Computed values

formula  space group  system  method  remark  computed band gap [eV]  expt.
lead metastannate  R3c, No. 161  -  PBE  -  1.2  PbSnO3 (Fd-3m): band gap 2.8 eV (powder, UV-vis diffuse reflectance)
Mn2P2S3Te3  -  sheet, strained +1% along both in-plane axes  PW91  -  0.0  -
zinc-blende boron phosphide  F-43m, No. 216  -  PBE+D2  -  1.2  band gap 2.1 eV (indirect)
Ge3Si7  Cm, No. 8  -2.4% [010] uniaxial strain  PBE  -  0.2  Si0.70Ge0.30 (alloy, amorphous): optical gap 1.5 eV (film, hydrogenated amorphous alloy)
Ni2TiCoGe4  Pm, No. 6  (100) in-plane biaxial strain of +2%  PBEsol  -  0.0  -
Sc4O3S3  P2/m, No. 10  under 8 GPa pressure  HSE06  -  0.8  -
Ge5SiN8  I-4, No. 82  (001) in-plane biaxial strain of +1%  LAK  -  3.1  -
VTaO5  Pm, No. 6  in the TaNbO5 lattice  HSE06+D3(BJ)  -  1.6  -
rock-salt NaF  Fm-3m  -2% uniaxial strain along [110]  PBE  -  6.1  unstrained NaF (Fm-3m): optical gap 10.6 eV (lowest absorption peak)
YSc2N3  I4/mmm, No. 139  in the Sc2InN3 lattice  r2SCAN  -  0.2  -
Al2GaLuO6  R3, No. 146  under biaxial strain of +2.4% in the (10-10) plane, other dimensions fixed  PBE  -  3.3  -
zirconium titanate  Pmc2_1, No. 26  -  PBE  -  2.8  ZrTiO4 (alloy, Pbcn): band gap 3.65 eV (diffuse reflectance at room temperature)
ScCdRbN2  P-4m2, No. 115  -  GW (G₀W₀@PBE)  -  0.9  -
NiCuAl  I4mm  +1% biaxial strain in the (100) plane  PBE  -  0.0  -
MoWSeTe3  -  sheet  PBEsol  -  1.2  -
MgCaBaTeO6  F-43m, No. 216  in the BaSrMgTeO6 lattice  PBEsol  -  2.2  -
GaIn3Se2S2  P3m1, No. 156  under 1.5 GPa pressure  HSE06@PBE  -  1.3  -
Mo3VS8  Pmm2  +1% biaxial strain in the (010) plane, other dimensions held  r2SCAN  -  0.0  -
Sn2PbMg2S5  I4/mmm, No. 139  -  PBE  doubtful: the gap is so narrow that the bands may be crossed or inverted  0.0  -
InAl2Sb3  P3m1  on the lattice of InGa2Sb3  PBEsol  -  0.4  -
antifluorite magnesium germanide  -  -  HSE06  -  0.5  band gap 0.57 eV (CaF2 type, indirect, optical)
W2GeSi3  I4_1md, No. 109  -1% [001] uniaxial strain  PBEsol  -  0.0  -
Al3Se2S  -  sheet  PBE0@PBE  -  3.4  -
Ga8Te2Se5S  P3m1  -1.5% uniaxial strain along [11-20]  GLLB-SC  -  0.6  -
Ti2CN  R-3m  at 7.5 GPa  optB86b-vdW  -  0.0  -
Zn2Hg2S3Se  P3m1, No. 156  -  LDA  -  0.2  -
In2GaAlO6  Cm  -2% biaxial strain in the (001) plane  LDA  -  1.4  -
PtTiSi  F222, No. 22  -  PBE  -  0.0  -
anatase hafnium oxide  -  under biaxial strain of +1% in the (001) plane, other dimensions fixed  HSE06@PBE  -  6.2  unstrained HfO2 (amorphous): band gap 5.7 eV (electron energy loss spectroscopy)
ZnCd5Te6  P3m1, No. 156  -  PBEsol  -  0.7  -
Ba2Mn2OSe2F2  I4/mmm  no spin  r2SCAN  -  0.0  -
carbon  Fd-3m, No. 227  under 1.5 GPa pressure  HSE06  -  5.4  C (diamond, Fd-3m) at ambient pressure: band gap 5.33 eV (indirect)